Calculated properties

compound	symmetry	case	functional	remark	result	experiment
Ba2CdOsO6	Fm-3m	-	DFT (LDA)	-	net magnetic moment μ 0.18 Bohr magnetons per atom	-
hexagonal BI3	#176	external pressure of 4 GPa	PET-OMat-S+D3(BJ) (machine-learned potential)	-	cell volume per atom 29.7 A^3/atom	BI3 (P63/m) at ambient pressure: volume 38.96 Å³/atom (diffraction)
MnFe3	Pmma	+3% uniaxial strain along [100]	PBEsol+DMFT	-	maximum long-time d-shell magnetic moment in the paramagnetic phase 1.720 Bohr magnetons; max. instantaneous d moment 2.573 Bohr magnetons	-
rhombohedral NiPbF6	#148	-	DFT-PBEsol	-	net magnetic moment μ 0.25 Bohr magnetons per atom	-
tetragonal Ti4Ru5Al	#123	ε_[100] = -1.2%, uniaxial	DFT-PBEsol	-	cell volume per atom 13.8 A^3/atom	-
monoclinic Ta3Si4Ge2	#5	-	PET-OMAD-S (machine-learned potential)	-	formation enthalpy -0.48 eV per atom	-
tetragonal LiAg2PSe4	#82	-	evGW0@r²SCAN	-	calculated minimum direct band gap 2.348 eV	-
α-Li3N	-	(0001) biaxial strain, ε = +2.4%	DFT-PBEsol	-	relative change in the (0001) interplanar spacing -0.231 %	-
trigonal Cd3Mg3S2Te4	#156	-	PET-OMat-S (machine-learned potential)	-	formation enthalpy -0.74 eV per atom	-
cubic MoIrCu4	#216	-	PET-OMAD-S (machine-learned potential)	without LO-TO splitting	highest phonon wavenumber at q = 0 (without LO–TO splitting) 420 cm^-1	-
rhombohedral InGaP2	#160	ordered, space group R3m, 12% unlike pairs	SCAN+rVV10	doubtful: it includes the strain energy of another functional's geometry	formation enthalpy -0.34 eV per atom	-
orthorhombic Cs3H2F	#63	-	DFT-HSE06	-	cell parameter a 6.257 Å; lattice parameter b 18.79 Å; unit-cell edge length c 6.260 Å; ρ 3.788 g cm⁻³; mean distance to the closest neighbouring atom 3.071 Å; minimum pair distance r_min around Cs sites 3.009 Å	-
tetragonal TiNb4	#87	-	DFT-PBEsol	-	minimum optical phonon frequency ω_min at the Γ point (imaginary modes negative) 126.2 cm^-1	-
tetragonal PbHgSe2	#123	-	MS-B86bl	-	formation enthalpy -0.20 eV per atom	-
cubic Cd3HgSe4	#221	-	DFT-r2SCAN	-	ρ 7.657 g cm⁻³; mean distance to the closest neighbouring atom 2.850 Å; cell parameter a 5.699 Å; ⟨d⟩ from the Se site to its 6 NNs 2.850 Å	-
trigonal HfSn3S6Se2	#156	+3% equibiaxial strain in (10-10), other strain components zero	HSE06+D3	-	calculated bandgap 1.15 eV	-
trigonal NbMo3SSe7	#156	(0001) biaxial strain, ε = +1.6%	r²SCAN+rVV10	-	mean density of states in a window of roughly ±0.4 eV centred on EF 0.218 states/eV per atom; E(ε) − E(0) 7.225 meV/atom; mean biaxial stress (tension positive) 3.421 GPa	-
orthorhombic NbC	#71	-	DFT-HSE06	-	calculated bandgap 0.00 eV	NbC (NaCl type, Fm-3m): band gap 0 eV (a metal, no gap)
triclinic C22H25Br2NO2S2Sn	#2	-	rVV10	-	minimum optical phonon frequency ω_min at the Γ point (imaginary modes negative) 22.05 cm^-1	-
hexagonal VTe2	#186	-	rev-vdW-DF2	-	cell volume per atom 25.2 A^3/atom	VTe2 (C2/m): volume 24.47 Å³/atom (diffraction)
GePbC	P-3m1	-	optB88-vdW	doubtful: it includes the strain energy of another functional's geometry	formation enthalpy 0.83 eV per atom	-
monoclinic GeH2Cl2	#12	-	MS2	-	electron band mass 0.55 m_e	-
Y4O3	I4/mmm	-	MACE-MPA-0 (machine-learned potential)	-	bulk modulus B0 114 GPa	-
HfTaS2Se2	-	2D form	DFT-r2SCAN	-	cell parameter a 3.558 Å; lattice parameter b 6.187 Å; mean distance to the closest neighbouring atom 2.529 Å; vertical height h between the lowest and highest atoms 3.273 Å; minimum first-shell distance around Hf 2.531 Å; longest Hf bond length in the first coordination shell 2.658 Å	-
tetragonal Ta4FeP	#124	(001) biaxial strain, ε = +1.2%	SCAN	-	mean density of states in a window of roughly ±0.4 eV centred on EF 0.779 states/eV per atom	-
rhombohedral CaNi4In2Sn	#166	-	PET-OMat-S (machine-learned potential)	-	minimum optical phonon frequency ω_min at the Γ point (imaginary modes negative) 49.41 cm^-1	-
hexagonal Zr3N	#182	-	MS1	doubtful: the average over energy may be far from the value at the Fermi level itself, and can even change the other way	mean density of states in a window of roughly ±0.2 eV centred on EF 0.566 states/eV per atom	-
orthorhombic TaCoIrNi	#47	-	PET-OMat-S (machine-learned potential)	without LO-TO splitting	highest phonon wavenumber at q = 0 (without LO–TO splitting) 242 cm^-1	-
monoclinic W4S6TeSe	#6	-	GFN1-xTB (tight binding)	doubtful: it relaxed to a cell whose proportions differ from the given one's by over 8%	calculated bandgap 1.30 eV	-
orthorhombic Be8HfTi3	#69	using the Be8HfZr3 cell parameters	DFT-HSE06	-	calculated bandgap 0.00 eV	-
orthorhombic In3S4	#65	ε_[010] = -3%, uniaxial	DFT-r2SCAN	doubtful	E(ε) − E(0) 7.076 meV/atom	-
triclinic C18H4Cl4As4S4	#2	-	RS-DDH	-	calculated bandgap 2.08 eV	-